Computed values

cubic SrRuO3 (space group Pm-3m) by PBE (remark: doubtful) => volume 12.6 Å³/atom; vs experimental value: SrRuO3 (Pnma): volume 12.08 Å³/atom (diffraction)
Cd2TiSnO6 (space group R3), (0001) in-plane biaxial strain of -1% by r2SCAN => volume 12.4 Å³/atom
B1 LiCl by r2SCAN => volume 16.5 Å³/atom; vs experimental value: volume 17.00 Å³/atom (diffraction)
Lu2InGaSe6 (space group P-3m1) by PBE => volume 28.8 Å³/atom
rock-salt NbC (space group Fm-3m) by PET-MAD-S 1.6 (machine-learned potential) => volume 11.4 Å³/atom; vs experimental value: volume 11.16 Å³/atom (diffraction)
Ga3AlN3Sb (space group P3m1) by LDA => volume 14.7 Å³/atom
Mg4Ag3Au (space group Im-3m), -2.25% biaxial strain in the (001) plane by PBEsol => volume 17.4 Å³/atom
K3Au3Bi2 (space group P-6m2) by r2SCAN+D3(BJ) => volume 28.9 Å³/atom
YAl2Si2 (space group P-3m1), at 4 GPa by SevenNet-0 (machine-learned potential) => volume 19.3 Å³/atom; vs experimental value: YAl2Si2 (P-3m1) at ambient pressure: volume 20.06 Å³/atom (diffraction)
Ga2AsP (space group Cm), uniaxial strain ε = +1% along [001] by PET-OMat-S (machine-learned potential) => volume 22.4 Å³/atom
TiNb2Mo5 (space group Cm), (001) in-plane biaxial strain of -1.6% by PBE => volume 16.0 Å³/atom
Si3Ge2Sn (space group Imm2), uniaxial strain ε = -1.6% along [100] by PET-MAD-S 1.6 (machine-learned potential) => volume 23.1 Å³/atom
CuInSSe (space group Pmm2) by PBEsol => volume 22.4 Å³/atom
RuFe2Pd (space group P4/mmm) by PBE (remark: doubtful) => volume 13.8 Å³/atom
SiGe (space group Iba2), (001) in-plane biaxial strain of +3.6% by PBEsol => volume 20.4 Å³/atom
Cu3Mn (space group Pmmm), (001) in-plane biaxial strain of +3% by PET-OMat-S (machine-learned potential) (remark: doubtful: it relaxed to a cell whose proportions differ from the given one's by over 8%) => volume 12.8 Å³/atom